Computed values

PBEsol run on orthorhombic ordered Ba₀.₅Sr₀.₅HfO₃ (space group Pmm2), at 3 GPa finished: volume = 13.8 Å³ per atom
PET-OMat-S (machine-learned potential) run on hexagonal Ag1 B2 Li1 (space group P6̄m2), at 6 GPa finished: volume = 11.1 Å³ per atom
PBE run on trigonal Ga1 Ge1 H1 Sr1 (space group P3m1), biaxially strained by -2% in the (101̄0) plane finished: volume = 19.2 Å³ per atom
PET-OMat-S (machine-learned potential) run on rhombohedral Al1 Ga1 O3 (space group R3̄), biaxially strained by +3% in the (0001) plane finished: volume = 9.8 Å³ per atom
LDA run on ZrSSe (space group I212121) (remark: doubtful: it relaxed to a cell whose proportions differ from the given one's by over 8%) finished: volume = 28.0 Å³ per atom
MACE-MPA-0 (machine-learned potential) run on tetragonal ordered MgHf₀.₅Ti₀.₅O₃ (space group P4/mmm) finished: volume = 12.6 Å³ per atom
PBE+D3(BJ) run on monoclinic ordered W₀.₅Mo₀.₅S₀.₇₅Se₁.₂₅ (space group Pm), biaxially strained by +1.2% in the (001) plane finished: volume = 19.3 Å³ per atom
PW91 run on rhombohedral As2 Ga1 Sc1 (space group R3̄m) finished: volume = 20.7 Å³ per atom
PET-MAD-S 1.6 (machine-learned potential) run on trigonal C1 Mo1 N1 Nb1 (space group P3m1), biaxially strained by +1.2% in the (0001) plane finished: volume = 11.0 Å³ per atom
LDA run on hexagonal Cd1 Ge1 In2 O6 (space group P6̄m2), at 7.5 GPa finished: volume = 12.1 Å³ per atom
r²SCAN run on W (space group Im-3m) finished: volume = 16.0 Å³ per atom; vs experimental value: volume = 15.85 Å³/atom (diffraction)
MACE-MPA-0 (machine-learned potential) run on rhombohedral Fe1 La1 S3 (space group R3m) finished: volume = 20.5 Å³ per atom